DFT results

1. melilite-type Sr2CoGe2O7: r²SCAN+U (remark: the magnetic order is undecided) largest local moment 2.50 μ_B, saturation magnetic polarisation J_s 0.00 T, E(lowest non-FM order) − E(FM) -3 meV per magnetic atom; vs observed: ordered moment 2.81 μB (for Co, 2.5 K, neutron powder diffraction), saturation moment per atom 0.285 μB (in a saturating field, in the basal plane, 1.4 K, pulsed-field magnetization)